Calculated properties

| Crystal | Space group | System | Method | Largest atomic spin magnetic moment [Bohr magnetons] | measured |
|---|---|---|---|---|---|
| CoLi2Cl4 | Cmmm | (001) biaxial strain, ε = -4.5% | DFT-LDA | 2.453 | CoLi2Cl4 (Cmmm): ordered moment 2.19 μB (for Co, in a crystal that orders only below 7 K, at 3.5 K, by neutron diffraction, on a powder) |
| CrMn3SiO7 | P63 | - | r2SCAN meta-GGA | 4.410 | - |